First-principles data

We ran GGA-PBE on the (110) surface of indium bismuthide (F-43m) (9.7 Å film) and found that its calculated band gap is 0.17 eV.
We ran HSE06@PBE on zinc metasilicate (C2/m) and found that its calculated band gap is 4.82 eV.
When the (010) surface of ordered Ge2.5Si1.5C (Cm) (3.7 Å film) is calculated with GGA-PBE, the calculated band gap is 0.69 eV.
We ran GGA-PBEsol on the (001) surface of B1 gadolinium nitride (7.3 Å film) and found that its calculated band gap is 0.00 eV. In the lab, GdN (Fm-3m) shows a band gap of 0.95 eV (film, 95 nm, optical absorption).
We ran HSE on the (110) surface of SrCaPBr (P4/mmm) (9.2 Å film) and found that its calculated band gap is 1.31 eV.
We ran GGA-PBE on CrNb2CN2 (Immm) and found that its calculated band gap is 0.00 eV.
We ran r²SCAN on the (100) surface of LaNi2Si2 (I4/mmm) (4.1 Å film) and found that its calculated band gap is 0.00 eV.
We ran HSE06@PBE on the (11-20) surface of ordered Ga0.5Al0.5As (P3m1) (8.1 Å film) and found that its calculated band gap is 2.19 eV.
We ran GGA-PBEsol on MgCdSnGeO6 (R3) and found that its calculated band gap is 1.60 eV.
We ran HSE06@PBE on Hf2SnS6 (C2/m) and found that its calculated band gap is 1.56 eV.
We ran GGA-PBE on BaSr2Zr3O9 (P-3m1) and found that its calculated band gap is 3.23 eV.
We ran GGA-PBE on α-cesium lead iodide (Pm-3m) and found that its calculated band gap is 1.48 eV.
We ran GGA-PBE on the (100) surface of titanium orthosilicate (Cmmm) (9.4 Å film) and found that its calculated band gap is 0.68 eV.
When the (11-20) surface of InAl2P2As (P3m1) (4.0 Å film) is calculated with HSEsol, the calculated band gap is 2.66 eV.
We ran WC on HfCd (P4/nmm) and found that its calculated band gap is 0.00 eV.
We ran GGA-PBEsol on the (110) surface of TiAu4 (I4/m) (4.6 Å film) and found that its calculated band gap is 0.00 eV.